formula & space group & lab value & theory & calculated Eg [eV] \\
\hline
ordered Y2ZnSn0.5Si0.5N4 & #8 & - & N12-SX & 1.9 \\
ordered In0.5Ga0.5N & #26 & In0.5Ga0.5N (alloy, wurtzite, P63mc): band gap 1.75 eV (film, 295 K, optical absorption) & r2SCAN & 0.8 \\